Computed values

PBEsol run on TaPt₂Al [P4/mmm] finished: θ_D^el = 275.4 K
PBEsol run on MgZnSe₂ [P3m1] finished: θ_D^el = 244.5 K
PBEsol run on Na₄I₃F [Pm3̄m] finished: θ_D^el = 183.2 K
PBE run on Cs3LiF4 [Pm-3m] finished: θ_D^el = 186.5 K
r2SCAN run on Nb₂Mo [P3̄m1] finished: θ_D^el = 319.0 K
PBEsol run on TaSiC₂ [R3̄m] finished: θ_D^el = 661.9 K
PBEsol run on CdCl₂ [Pnnm] finished: θ_D^el = 207.5 K
PBEsol run on BaMg₃S₄ [Pm3̄m] finished: θ_D^el = 403.9 K
r2SCAN run on HfZrCN [P4/mmm] finished: θ_D^el = 628.9 K
PBE run on ScInN₂ [P4/mmm] finished: θ_D^el = 600.1 K
PBEsol run on BeCdSeTe [Pmm2] finished: θ_D^el = 239.0 K
PBEsol run on TiAgAl [I4mm] finished: θ_D^el = 413.6 K
r2SCAN run on Ta2MoCN2 [Amm2] finished: θ_D^el = 580.1 K
PW91 run on NaCl-type SnSb finished: θ_D^el = 215.3 K [experimental value: SnSb (rhombohedral, incommensurately modulated superlattice, R-3m): Debye temperature 208 K (calorimetric, specific heat)]
PBEsol run on LuAu₂ [I4/mmm] finished: θ_D^el = 216.4 K
PBEsol run on SrGaGeH [P3m1], +2% (0001) biaxial strain finished: θ_D^el = 343.9 K
PBEsol run on AlBN2 [R3m] finished: θ_D^el = 1069 K
PBEsol run on Pt₂CuIn [P4/mmm] finished: θ_D^el = 289.6 K
PBEsol run on chalcopyrite CdGeP₂ finished: θ_D^el = 334.0 K [experimental value: Debye temperature 340 K (chalcopyrite)]
PBEsol run on CaGaSiH [P3m1], -3% (0001) biaxial strain finished: θ_D^el = 481.0 K
r2SCAN run on Ti2RuAl [P4/mmm] finished: θ_D^el = 428.8 K
PET-OMAD-S (machine-learned potential) run on Ba₃MgS₄ [Pm3̄m] finished: θ_D^el = 278.2 K
PET-OMAD-S (machine-learned potential) run on HfTa3B8 [P6/mmm] finished: θ_D^el = 623.2 K
PET-OMAD-S (machine-learned potential) run on La3ScP4 [Pm-3m] finished: θ_D^el = 256.3 K
PBEsol run on RuWMo₂ [Fm3̄m] finished: θ_D^el = 363.7 K
PBEsol run on Ta₃Mo [P4/mmm] finished: θ_D^el = 255.9 K
PBEsol run on chalcopyrite GaAlN₂ finished: θ_D^el = 726.0 K
PBEsol run on Ge3Si [P-4m2], -3% biaxial strain in the (001) plane finished: θ_D^el = 388.8 K
PBEsol run on TaNbC [P3m1] finished: θ_D^el = 457.5 K
r2SCAN run on TaNb [P4/nmm] finished: θ_D^el = 243.8 K [experimental value: TaNb (alloy, Im-3m): Debye temperature 260 K (calorimetric, low-temperature specific heat)]
PBEsol run on CuAu-ordered InGaP2 [P-4m2] finished: θ_D^el = 350.4 K
PBE run on BeCdZnTe₃ [P3m1] finished: θ_D^el = 212.8 K